{"formula": "ZrVCSn", "sg": "P3m1", "xc": "DFT (LDA)", "cell volume per atom [Å³/atom]": 18}
{"formula": "zinc-blende AlAs", "case": "-3% biaxial strain parallel to (110)", "xc": "HSE06@PBE", "calculated lowest direct bandgap [eV]": 2.795, "observed": "unstrained AlAs (zinc blende, F-43m): smallest direct gap = 3.03 eV (300 K)"}
{"formula": "ZrTaF6", "sg": "Fm-3m", "xc": "DFT (LDA)", "remark": "without LO-TO splitting", "top zone-centre optical mode [cm-1]": 581}
{"formula": "Cu2AgAl", "sg": "Fm-3m", "xc": "DFT (PBE)", "cell volume per atom [Å³/atom]": 14}
{"formula": "Ga₂O₃", "sg": "Ia3̄", "case": "under 10 GPa", "xc": "PET-OMAD-S (machine-learned potential)", "cell volume per atom [Å³/atom]": 10, "observed": "Ga2O3 (C2/m) at ambient pressure: volume = 10.44 Å³/atom (273 K, diffraction)"}
{"formula": "BiSbS3", "case": "sheet", "xc": "hybrid DFT (HSE06)", "remark": "doubtful", "conduction band minimum below the vacuum level [eV]": 5.0}
{"formula": "SnGeSiO₆", "sg": "P2", "xc": "MACE-MPA-0 (machine-learned potential)", "lowest optical-branch frequency at the BZ center (negative for an imaginary mode) [cm-1]": -97.55}
{"formula": "PtReS₄", "sg": "P2/m", "xc": "rev-vdW-DF2", "cell volume per atom [Å³/atom]": 18}
{"formula": "AgCu₅Sn₂", "sg": "Pm", "xc": "r2SCAN+rVV10", "electronic density of states near the Fermi level (within about 0.2 eV) [states/eV per atom]": 0.252}
{"formula": "GaAl3S6", "sg": "R3", "case": "+1.6% biaxial strain in the (0001) plane", "xc": "DFT (PBE)", "cell volume per atom [Å³/atom]": 18}
{"formula": "IrPtSi2", "sg": "P21/m", "case": "+1.5% biaxial strain in the (010) plane, other dimensions held", "xc": "DFT (PBE)", "electronic density of states near the Fermi level (within about 0.2 eV) [states/eV per atom]": 0.138}
{"formula": "GaAl₂N₃", "sg": "P3m1", "xc": "DFT (PBE)", "calculated VBM–CBM gap [eV]": 2.7, "observed": "GaAl2N3 (alloy, P63mc): band gap = 4.87 eV (film, optical transmittance and reflectance)"}